Calculated properties

| formula | space group | case | measured | theory | remark | result |
|---|---|---|---|---|---|---|
| La2CoNiO6 | R-3 | +2.4% shear, axes [11-20] and [1-100] | - | DFT (PBEsol) | doubtful | strain energy Es 1.115 meV per atom; σ_shear 1.430 GPa |
| Mn2CoGa | F-43m | biaxial ε∥ = +2.4%, (111) plane | - | SevenNet-l3i5 (machine-learned potential) | without LO-TO splitting | highest phonon wavenumber at q = 0 (without LO–TO splitting) 226 1/cm |
| AuCdI3 | C2/m | - | - | rVV10 | - | bulk modulus 23 GPa |
| SrCrGe | P4/nmm | - | - | DFT (PBEsol) | not the ground state | density of states within about 0.2 eV of the Fermi energy 0.673 states/eV per atom; spin polarization near EF 6.45 %; Voigt–Reuss–Hill shear modulus 29.88 GPa; polycrystalline Young's modulus (Hill) 72.98 GPa; stiffness matrix element C11 123.0 GPa; stiffness matrix element C12 19.59 GPa |
| ordered Sc0.25In0.25Al0.5N | P2/m | 6 GPa | - | PET-MAD-S 1.6 (machine-learned potential) | - | Tr(κL)/3 at 300 K 19.55 W/(m·K); average lattice thermal conductivity of the isotopically pure crystal at 300 K 19.58 W/(m·K) |
| ordered CaMnSn0.75Ge0.25 | I4mm | - | - | DFT (PBEsol) | not the ground state | bulk modulus 49 GPa |
| BaGaSi | P-6m2 | - | - | rev-vdW-DF2 | - | cell volume per atom 26.9 Å³ per atom |
| Fe3Se | Cmcm | - | - | WC | doubtful: it includes the strain energy of another functional's geometry | enthalpy of formation 0.18 eV per atom |
| L10 iron platinum | P4/mmm | 6 GPa | FePt (P4/mmm) at ambient pressure: volume 13.70 Å³/atom (diffraction) | HSE06 hybrid DFT | - | cell volume per atom 13.8 Å³ per atom |
| MgTa2Sn | P4/mmm | - | - | HSE06 hybrid DFT | doubtful: it includes the strain energy of another functional's geometry | enthalpy of formation 0.09 eV per atom |
| ordered NaTa0.5Nb0.5O3 | Imm2 | - | - | HSE06 hybrid DFT | - | cell volume per atom 12.3 Å³ per atom |
| Ag2HgSnSe4 | I-42m | - | Ag2HgSnSe4 (Pmn21): volume 27.13 Å³/atom (diffraction) | DFT (PBEsol) | - | cell volume per atom 27.3 Å³ per atom |